Computed values

When a sheet of β-PbO (Pbcm) (1 layer) is calculated with PBE+D3(BJ), the conduction band minimum below the vacuum level is 2.03 eV.
When a (11-20)-cut slab of ordered Sc0.5In0.5N (~7 Å thick, outermost Sc replaced by Al) is calculated with PBEsol, the mean nearest-neighbour (NN) spacing is 1.946 Å, the thickness excluding van der Waals radii is 5.247 Å and the nearest-neighbour separation between a substitutional atom and the host film is 1.805 Å.
We ran PBE+D3(BJ) on an isolated sheet of HfS5SeSn2 (Cm) (1L nanosheet) and found that its VBM depth below vacuum is 6.11 eV.
When Cl2CsI (R-3m) is calculated with MACE-MPA-0+D3(BJ) (machine-learned potential), the enthalpy of formation is -1.45 eV per atom. When it is measured, the formation enthalpy is -511 kJ/mol (powder, reaction calorimetry with aqueous silver nitrate).
When ordered SnS1.5Se0.5 (P3m1) is calculated with r2SCAN, the calculated largest energy gap near the Fermi level is 0.916 eV and the calculated E_LUMO − E_HOMO is 0.916 eV.
We ran PBEsol on the (11-20) face of AlAsGaN (P3m1) (slab thickness = 3.6 Å) and found that its conduction band minimum below the vacuum level is 3.27 eV.
We ran PET-OMAD-S (machine-learned potential) on a phosphorus atom occupying a germanium lattice site (P_Ge) in CGeSi4 (P3m1) (1/4 substitution) and found that its substitutional energy is 0.97 eV.
When the (10-10) face of AuPt (R-3m) (slab thickness = 5.7 Å) is calculated with PBEsol, the mean nearest-neighbour (NN) spacing is 2.712 Å, the z_max − z_min of the slab's atomic positions is 4.622 Å and the closest atom–atom distance is 2.623 Å.
When In3Na2Pb3 (Pmmm) is calculated with PBE+D3(BJ), the density of states within about 0.4 eV of the Fermi energy is 0.497 states/eV per atom.
We ran r2SCAN+rVV10 on Cu2TiW (P4mm) and found that its calculated bandgap is 0.00 eV.
When CdMg2O6Zn3 (C2) is calculated with PBE, the electron effective mass m* is 0.21 mₑ.
We ran PET-OMAD-S (machine-learned potential) on ordered Ga2Te2.5S0.5 (P1) and found that its enthalpy of formation is -0.32 eV per atom.